First-principles data

β′-MgAg, biaxial ε∥ = +3%, (001) plane; DFT (PBE); calculated energy gap 0.00 eV; vs experimental value: unstrained MgAg (Pm-3m): band gap 0 eV (metallic, no gap)
Li₅PO in F-43m, no. 216; PBE+D3(BJ); calculated energy gap 0.63 eV
MnCoB₂ in Pmn2₁, no. 31, -0.8% [100] uniaxial strain; DFT (PBE); calculated energy gap 0.00 eV
ordered Zr₀.₅Ti₁.₅VN₃ in Pmm2, no. 25, biaxial ε∥ = -0.8%, (001) plane; DFT (PBE); calculated energy gap 0.00 eV
Hf₂CS MAX phase; optB88-vdW; calculated energy gap 0.00 eV
ordered SnS₁.₅Se₀.₅ in P2₁/m, no. 11; PBE0@PBE; calculated energy gap 2.19 eV
4H-SiC, initial space group P63mc, form 1; GW (G0W0 from PBE); calculated energy gap 3.11 eV; vs experimental value: band gap 3.3 eV (4H)
Sn₁₁VO₂₄ in Pmm2, no. 25; HSE06 hybrid DFT; calculated energy gap 0.00 eV
Sc₂O₃ in R3m, no. 160; r2SCAN+rVV10; calculated energy gap 3.44 eV; vs experimental value: Sc2O3 (bixbyite, Ia-3): band gap 6.3 eV
layered perovskite Sr₂MoO₄, (001) biaxial strain, ε∥ = +3%, ε⊥ = 0; DFT (PBEsol); calculated energy gap 0.00 eV; vs experimental value: unstrained Sr2MoO4 (I4/mmm): band gap 0 eV (a metal, no gap)
Mg₄H₇F in Amm2, no. 38, -1.5% [010] uniaxial strain, lateral dimensions fixed; DFT (PBE); calculated energy gap 3.91 eV
beta-Ge₃N₄ in P6₃/m, no. 176, initialized in the P63 phase; PBE+D3(BJ); calculated energy gap 1.97 eV
InGaAl2Sb4 in P-4m2, +2% uniaxial strain along [110], other dimensions held; HSE06@PBE; calculated energy gap 0.74 eV
ordered Mg₀.₂₅Cd₀.₂₅Zn₀.₅O in Amm2, no. 38, +0.8% [010] uniaxial strain; HSE06@PBE; calculated energy gap 2.27 eV
cubic CsPbBr₃, +2.4% [110] uniaxial strain, lateral dimensions fixed; rSCAN; calculated energy gap 2.16 eV
Zr₂CN in C2/m, no. 12; AM05; calculated energy gap 0.00 eV